Crystal	Symmetry	Case	expt.	Functional	Calculated energy gap [eV]
ordered Ge<sub>0.5</sub>Si<sub>0.5</sub>O<sub>2</sub>	P2<sub>1</sub>	-	-	HSE06@PBE	5.87
Ga3Al2PAs4	Cm	-	-	PBE	0.96
Ta<sub>4</sub>NaRbO<sub>12</sub>	F-43m	-	-	PW91	0.00
monoclinic O6 Pb2 S1 Se1	No. 6	-	-	GW (G0W0 from PBEsol)	4.26
3C-silicon carbide	F-43m	-	band gap 2.3 eV (β, sphalerite, 298 K)	revPBE	1.42
Ti<sub>2</sub>CaSrO<sub>6</sub>	I-42m	(1 0 0) surface, 8.1 Å film	-	HSE06	4.04
Ge<sub>5</sub>C<sub>3</sub>	P-43m	-	-	HSE03	0.00
AlGaO<sub>3</sub>	R3c	-	AlGaO3 (alloy, R-3c): band gap 6.45 eV (film, XPS energy-loss onset)	PBE	3.62
quartz (silica)	P3<sub>2</sub>21	-	band gap 9.0 eV (quartz, approximate)	PBEsol	5.70
chalcopyrite CuBS<sub>2</sub>	-	-	band gap 3.61 eV (powder, UV-Vis diffuse reflectance)	PBE	1.74
berndtite (tin disulfide)	P-3m1	two-dimensional crystal, 2 layers	SnS2 (P-3m1): band gap 2.27 eV (monolayer)	PBE0@PBE	3.00
Au<sub>2</sub>Cs<sub>2</sub>I<sub>3</sub>Br<sub>3</sub>	Fmm2	-	-	PBE+D3(BJ)	0.60